Simulation summary

With DFT (r2SCAN), we obtain for LaCoBC (P4/nmm, no. 129) a near-Fermi-level density of states (DOS, window half-width ≈ 0.4 eV) of 0.674 states/eV per atom, a spin polarisation near the Fermi level of -63.88 % and a max. atomic spin moment m_s of 1.064 μB. Calculations on Hf2Fe3Sn intermetallic (P63/mmc, no. 194) with hybrid DFT (HSE06) yield a near-Fermi-level density of states (DOS, window half-width ≈ 0.4 eV) of 0.455 states/eV per atom, a spin polarisation near the Fermi level of -12.80 % and a max. atomic spin moment m_s of 2.787 μB. Calculations on Mn at the Co position in CoAl5 intermetallic (I4/mcm, no. 140) (1 of 4 replaced) with MS1 yield a near-Fermi-level density of states (DOS, window half-width ≈ 0.4 eV) of 0.380 states/eV per atom, a spin polarisation near the Fermi level of -13.55 %, a M_tot per cell of 1.615 μB and a max. atomic spin moment m_s of 1.683 μB. With hybrid DFT (HSE06), we obtain for the cobalt nickel sulfide Co5NiS8 (F-43m, no. 216) (remark: doubtful: the cells may be in different spin or electronic states, so their differences needn't come from the stated change) a near-Fermi-level density of states (DOS, window half-width ≈ 0.4 eV) of 0.416 states/eV per atom. Calculations on a neutral N interstitial defect in Ti6CuZn intermetallic (P4/mmm, no. 123) (32 atoms/cell) with BEEF-vdW yield a near-Fermi-level density of states (DOS, window half-width ≈ 0.4 eV) of 1.277 states/eV per atom. In the lab, CoFe0.5Al0.5 (Pm-3m) shows an ordered moment of 2.68 μB (film, 10 nm, for Fe, 300 K, XMCD sum rules). With r²SCAN+rVV10, we obtain for full-Heusler Co2FeAl a near-Fermi-level density of states (DOS, window half-width ≈ 0.4 eV) of 0.365 states/eV per atom, a spin polarisation near the Fermi level of 0.30 % and a max. atomic spin moment m_s of 2.942 μB. Calculations on Mg substituting for Ta in TaS2 (R-3m) (1 in 8) with optB88-vdW (remark: doubtful) yield a near-Fermi-level density of states (DOS, window half-width ≈ 0.4 eV) of 0.373 states/eV per atom. With DFT (r2SCAN), we obtain for a neutral Si vacancy (next to 3 Ti and 3 W) in WTi2C2Si (P3m1, no. 156) (48 atoms/cell) a near-Fermi-level density of states (DOS, window half-width ≈ 0.4 eV) of 0.384 states/eV per atom. With r²SCAN+rVV10, we obtain for a neutral Y vacancy in yttrium iron carbide YFeC (P42/mmc, no. 131) (24 atoms/cell) a near-Fermi-level density of states (DOS, window half-width ≈ 0.4 eV) of 0.500 states/eV per atom, a spin polarisation near the Fermi level of -42.33 %, a M_tot per cell of 13.83 μB and a max. atomic spin moment m_s of 2.507 μB. Calculations on neutral antisite Ru on the W sublattice in tungsten ruthenium boride W2RuB2 (P4/mbm, no. 127) (30 atoms/cell) with OFR2 yield a near-Fermi-level density of states (DOS, window half-width ≈ 0.4 eV) of 0.522 states/eV per atom. Calculations on a neutral Ga vacancy (5-fold site) in ordered CaRh2In0.5Ga1.5 (P-4m2, no. 115) (30 atoms/cell) with hybrid DFT (HSE06) yield a near-Fermi-level density of states (DOS, window half-width ≈ 0.4 eV) of 0.341 states/eV per atom. With v2-sregTM, we obtain for PtAg15 (P-6m2) a near-Fermi-level density of states (DOS, window half-width ≈ 0.4 eV) of 0.303 states/eV per atom.